Crystal & Space group & System & Method & Result & measured \\
\hline
Sr$_{2}$UCu$_{2}$S$_{5}$ & C2/m, No. 12 & - & MACE-MPA-0 (machine-learned potential) & volume 21.9 Å³ per atom & - \\
HfTiVTa₂C₅ & Pm & - & DFT-r2SCAN & ΔE$_{f}$ -0.83 eV/atom & - \\
(11-20)-oriented Y$_{4}$Ag$_{2}$InGa surface & R-3m, No. 166 & 12.8 Å film & DFT (LDA) & E$_{vac}$ − E$_{F}$ 3.83 eV & - \\
(100)-oriented Sr$_{2}$Pt$_{4}$Si$_{3}$ surface & I-4m2, No. 119 & 8.3 Å film & HSEsol & E$_{vac}$ − E$_{F}$ 3.88 eV & - \\
MnCoPtZn & F-43m & neutral Co vacancy, 32-atom cell & PBEsol+DMFT & largest long-lived d-shell local moment in the paramagnetic state 3.757 Bohr magnetons; max. instantaneous d moment 3.876 Bohr magnetons & - \\
MgSc$_{2}$RuC & P4/mmm, No. 123 & neutral vacant Mg site (VMg), 30-atom cell & GAM & density of states N(E) averaged over approximately E$_{F}$ ± 0.4 eV 0.480 states/eV per atom & - \\
NaC2O2 & P21/c & neutral Na vacancy, 40-atom cell & SCAN+rVV10 & theoretical largest spacing between adjacent energy levels near the Fermi level 2.811 eV; theoretical highest occupied to lowest unoccupied eigenvalue gap 0.000 eV & - \\
(100)-oriented Ti$_{4}$VGa$_{3}$ surface & I4/mcm, No. 140 & 10.0 Å film & DFT-PBEsol & density of states N(E) averaged over approximately E$_{F}$ ± 0.2 eV 1.119 states/eV per atom; DOS spin polarization near E$_{F}$ 0.47 %; largest local magnetic moment (spin contribution) 0.588 Bohr magnetons & - \\
CsCOF$_{3}$ (cesium trifluoromethoxide) & P2$_{1}$/c, No. 14 & - & DFT-PBEsol & ΔE$_{f}$ -2.08 eV/atom & - \\
LiInI4O12 & P-1 & sheet, 1 layer & GAM & theoretical E$_{g}$ (direct) 3.593 eV & bulk LiInI4O12 (P-1): band gap = 4.27 eV (optical diffuse reflectance) \\
Zr$_{3}$Pt$_{4}$As$_{4}$ & I-42m, No. 121 & - & DFT-HSE06 & ΔE$_{f}$ -1.03 eV/atom & - \\
(100)-oriented HfTiV$_{2}$O$_{8}$ surface & Cmmm, No. 65 & 9.7 Å film & DFT-PBEsol & density of states N(E) averaged over approximately E$_{F}$ ± 0.2 eV 0.292 states/eV per atom; DOS spin polarization near E$_{F}$ 96.08 %; largest local magnetic moment (spin contribution) 0.908 Bohr magnetons & - \\
(10-10)-oriented Mn$_{2}$Ge surface & P6$_{3}$/mmc, No. 194 & 14.2 Å film & DFT-PBEsol & net spin moment 1.52 μB per atom & - \\
Mg$_{2}$CdZnO$_{4}$ & P3m1, No. 156 & substitutional N impurity at the O site (NO) (next to 1 Cd and 3 Zn), 1 in 16 & DFT-r2SCAN & substitution energy E$_{sub}$ 4.67 eV & - \\
V$_{6}$Cr$_{5}$Al & C2/m, No. 12 & substitutional Ti impurity at the vanadium site (Ti$_{\mathrm{V}}$) (next to 1 Al, 7 Cr and 6 V), 1 in 12 & r²SCAN+rVV10 & substitution energy E$_{sub}$ 0.36 eV & - \\
RuTlOCl4 & C2/m & sheet, 2 layers & DFT-r2SCAN & theoretical E$_{g}$ 0.00 eV & - \\
CaAuCu4 & F-43m & - & vdW-DF-cx & density of states N(E) averaged over approximately E$_{F}$ ± 0.4 eV 0.410 states/eV per atom & - \\
1T-vanadium diselenide & - & substitutional Ta impurity at the vanadium site (Ta$_{\mathrm{V}}$), 1 in 9 & sX-LDA & total spin moment per cell 11.9 Bohr magnetons; largest local magnetic moment (spin contribution) 2.120 Bohr magnetons & - \\
CdI2-type nickel dioxide & - & - & r²SCAN+D3(BJ) & lattice parameter a 2.773 Å; lattice constant c 4.393 Å & - \\
Ti3Ni2 & P4/mmm & (110) surface, 4.2 Å film & AM05 & E$_{vac}$ − E$_{F}$ 3.38 eV & - \\
RbAgSiF$_{6}$ & P312, No. 149 & neutral H at an interstitial site (H$_{\mathrm{i}}$), 27-atom cell & TASK & total spin moment per cell 1 Bohr magnetons; largest local magnetic moment (spin contribution) 0.283 Bohr magnetons & - \\
PdCuAu$_{3}$ & Cm, No. 8 & - & EAM (force field) & arithmetic mean of the Voigt and Reuss shear moduli 35.95 GPa; aggregate Young's modulus Y (VRH) 100.5 GPa; Γ-point frequency of the computational cell's topmost phonon branch 158.8 cm^-1; PdCu$_{4}$–PdAu$_{4}$ mixing energy (I4/m endmembers as reference) -61.45 meV atom⁻¹; Poisson's ratio (Voigt–Reuss–Hill average) 0.397; polycrystalline longitudinal elastic wave velocity v$_{l}$ 3.603 km s⁻¹ & - \\
InGaTe2 & I4/mcm & (101) surface, 7.8 Å film & DFT-r2SCAN & IP 4.39 eV & - \\
MgAg2GaF7 & Imma & O substituting for F (next to 1 Ga), 1 in 28 & r²SCAN-L & theoretical largest spacing between adjacent energy levels near the Fermi level 1.517 eV; theoretical highest occupied to lowest unoccupied eigenvalue gap 0.222 eV & - \\